Calculated properties

GGA-PBEsol run on RhCuAl2 (space group P4/mmm, No. 123) finished: C13 = 142.2 GPa, C33 = 204.0 GPa, C44 = 111.1 GPa, Poisson's ratio (Voigt–Reuss–Hill average) = 0.307, polycrystalline P-wave velocity = 6.138 km s⁻¹, speed of sound (shear waves, polycrystal) = 3.238 km s⁻¹
GGA-PBEsol run on Cs2USe4 (space group I4/mmm, No. 139) finished: C13 = 8.69 GPa, C33 = 35.33 GPa, C44 = 3.44 GPa, Poisson's ratio (Voigt–Reuss–Hill average) = 0.316
LDA run on bct Sn (space group I4/mmm, No. 139) finished: C13 = 53.30 GPa, C33 = 75.89 GPa, C44 = 10.39 GPa, Poisson's ratio (Voigt–Reuss–Hill average) = 0.404, polycrystalline P-wave velocity = 3.066 km s⁻¹, speed of sound (shear waves, polycrystal) = 1.233 km s⁻¹; vs experiment: Sn (I41/amd): Poisson's ratio = 0.36, longitudinal speed of sound = 3320 m/s (298 K, rolled), transverse speed of sound = 1.67 km/s (298 K)
r²SCAN run on Ta4RhFe3 (space group P4/mmm) finished: C13 = 174.6 GPa, C33 = 315.9 GPa, C44 = 65.87 GPa, largest local spin magnetic moment μ_spin = 1.918 μB, Poisson's ratio (Voigt–Reuss–Hill average) = 0.363, polycrystalline P-wave velocity = 4.713 km s⁻¹
GGA-PBEsol run on TaMoN2 (space group P-6m2, No. 187) finished: C13 = 218.7 GPa, C33 = 770.1 GPa, C44 = 160.3 GPa, Poisson's ratio (Voigt–Reuss–Hill average) = 0.268, polycrystalline P-wave velocity = 7.165 km s⁻¹, speed of sound (shear waves, polycrystal) = 4.032 km s⁻¹
r²SCAN run on Mn4Co5 (space group I4/mmm, No. 139) finished: C13 = 108.6 GPa, C33 = 233.8 GPa, C44 = 130.2 GPa, largest local spin magnetic moment μ_spin = 3.504 μB, Poisson's ratio (Voigt–Reuss–Hill average) = 0.234, polycrystalline P-wave velocity = 5.916 km s⁻¹
rVV10+SOC run on SrSn2Te3 (space group P-3m1, No. 164) finished: C13 = 29.55 GPa, C33 = 58.06 GPa, C44 = 35.05 GPa, Poisson's ratio (Voigt–Reuss–Hill average) = 0.254, polycrystalline P-wave velocity = 3.510 km s⁻¹, speed of sound (shear waves, polycrystal) = 2.015 km s⁻¹
LDA run on Fe2CoPdNi4 (space group P4/mmm, No. 123) finished: C13 = 196.6 GPa, C33 = 340.7 GPa, C44 = 152.9 GPa, largest local spin magnetic moment μ_spin = 2.906 μB, MAE (positive for easy axis) = 0.011 meV atom⁻¹, uniaxial magnetocrystalline anisotropy constant K_u (positive for easy axis) = 0.156 MJ/m³
GGA-PBEsol run on hexagonal TaB2 finished: C13 = 210.0 GPa, C33 = 485.0 GPa, C44 = 227.4 GPa, Poisson's ratio (Voigt–Reuss–Hill average) = 0.230, polycrystalline P-wave velocity = 6.961 km s⁻¹, speed of sound (shear waves, polycrystal) = 4.121 km s⁻¹
GGA-PBEsol run on Cs2LuScSe4 (space group R-3m) finished: C13 = 24.48 GPa, C33 = 87.26 GPa, C44 = 26.69 GPa, Poisson's ratio (Voigt–Reuss–Hill average) = 0.246, polycrystalline P-wave velocity = 3.610 km s⁻¹, speed of sound (shear waves, polycrystal) = 2.096 km s⁻¹
GGA-PBEsol run on Cd2AlIn3Se8 (space group R-3m, No. 166) finished: C13 = 39.17 GPa, C33 = 103.8 GPa, C44 = 16.47 GPa, Poisson's ratio (Voigt–Reuss–Hill average) = 0.356, polycrystalline P-wave velocity = 3.900 km s⁻¹, speed of sound (shear waves, polycrystal) = 1.843 km s⁻¹
GGA-PBEsol run on Fe2PtAl3 (space group P4/mmm, No. 123) finished: C13 = 148.1 GPa, C33 = 314.8 GPa, C44 = 127.1 GPa, largest local spin magnetic moment μ_spin = 0.288 μB, Poisson's ratio (Voigt–Reuss–Hill average) = 0.311
r²SCAN run on MgZn3Se4 (space group P-4m2, No. 115) finished: C13 = 50.13 GPa, C33 = 84.43 GPa, C44 = 34.52 GPa, Poisson's ratio (Voigt–Reuss–Hill average) = 0.314, polycrystalline P-wave velocity = 4.497 km s⁻¹, speed of sound (shear waves, polycrystal) = 2.344 km s⁻¹
HSE run on AuPb (space group P6_3/mmc, No. 194) finished: C13 = 50.60 GPa, C33 = 125.8 GPa, C44 = 23.18 GPa, Poisson's ratio (Voigt–Reuss–Hill average) = 0.389, polycrystalline P-wave velocity = 2.579 km s⁻¹, speed of sound (shear waves, polycrystal) = 1.099 km s⁻¹
r²SCAN run on BAl2N2As (space group P3m1, No. 156) finished: C13 = 67.34 GPa, C33 = 360.0 GPa, C44 = 92.30 GPa, Poisson's ratio (Voigt–Reuss–Hill average) = 0.219, polycrystalline P-wave velocity = 9.187 km s⁻¹, speed of sound (shear waves, polycrystal) = 5.513 km s⁻¹
r²SCAN run on NiAs-type PdTe finished: C13 = 78.22 GPa, C33 = 150.1 GPa, C44 = 15.67 GPa, Poisson's ratio (Voigt–Reuss–Hill average) = 0.414, polycrystalline P-wave velocity = 3.830 km s⁻¹, speed of sound (shear waves, polycrystal) = 1.467 km s⁻¹